| Crystal | Symmetry | Theory | Remark | Atomic volume [Å3/atom] | measured |
|---|---|---|---|---|---|
| tetragonal Ti3Ru4Al | I4/mmm | PET-OMAD-S (machine-learned potential) | - | 14 | - |
| In6Ga3BP4As6 | C2 | r2SCAN meta-GGA | - | 24 | - |
| HfZrCSb | P-3m1 | r2SCAN meta-GGA | - | 18 | - |
| hexagonal V4AuAlC2 | P-6m2 | PET-MAD-S 1.6 (machine-learned potential) | - | 12 | - |
| orthorhombic CaAuInGa | Cmc21 | r2SCAN meta-GGA | - | 22 | - |
| Pb3S2Se | Immm | HSE06 hybrid DFT | - | 28 | - |
| tetragonal YCo2Ga2 | I4/mmm | MACE-MPA-0 (machine-learned potential) | - | 16 | - |
| monoclinic Pd2Co2Ni2SiGe2 | Pm | DFT (PBEsol) | - | 12 | - |
| tetragonal KAuGa2Te4 | I-4 | DFT (PBEsol) | - | 32 | - |
| orthorhombic Zn3Cd5SeTe7 | Pmm2 | SevenNet-0 (machine-learned potential) | - | 33 | - |
| hexagonal HfMo2N3 | P6322 | DFT (PBEsol) | - | 10 | - |
| hexagonal YFBr2 | P63/mmc | DFT-LDA | - | 22 | - |
| hexagonal TiAl2 | P63/mmc | EAM (force field) | - | 16 | TiAl2 (Cmmm): volume = 16.09 Å³/atom (diffraction) |
| monoclinic TiCoRh | P2/c | MACE-MPA-0 (machine-learned potential) | - | 13 | - |
| orthorhombic In4GaTe5 | Immm | r2SCAN meta-GGA | - | 29 | - |
| orthorhombic Mn6Fe3Co2Ge | Cmmm | DFT (PBEsol) | - | 11 | - |
| monoclinic NiCuTe4 | P2/m | r2SCAN meta-GGA | - | 24 | - |
| triclinic KSeO4 | P-1 | r2SCAN meta-GGA | - | 17 | - |
| ZnInGa | P-1 | DFT (PBEsol) | - | 19 | - |
| Y2CrFe3Co2C2 | Fmmm | r2SCAN meta-GGA | doubtful: the cell isn't fully relaxed | 13 | - |
| tetragonal PuSF | P4/nmm | DFT (PBEsol) | - | 19 | - |
| rhombohedral Sn2PtSe6 | R-3 | vdW-DF3-opt2 | - | 24 | - |
| orthorhombic Gd2B3C2 | Cmmm | MACE-MPA-0 (machine-learned potential) | - | 13 | - |
| monoclinic Hf2N2O | C2/m | DFT (PBEsol) | - | 12 | - |
| gamma-InSe | R3m | HSE06+D3 | - | 30 | - |
| HfZn3Ga3 | R-3m | OFR2 | - | 17 | - |
| orthorhombic SnGeTe2 | Fdd2 | DFT (PBEsol) | - | 29 | - |
| monoclinic Cs2Na2Tl2BiSb | Pm | HSE06 hybrid DFT | - | 41 | - |
| hexagonal ZnMoN2 | P63mc | PET-OMat-S (machine-learned potential) | - | 11 | - |
| orthorhombic Au3CuIn | Pmmn | r2SCAN+SOC | - | 18 | - |
| monoclinic Na5HClF3 | Cm | SevenNet-0+D3(BJ) (machine-learned potential) | - | 14 | - |
| orthorhombic barium zinc oxysulfide | Pca21 | HSE06 hybrid DFT | - | 22 | BaZnOS (Cmcm): volume = 19.47 Å³/atom (240 K, diffraction) |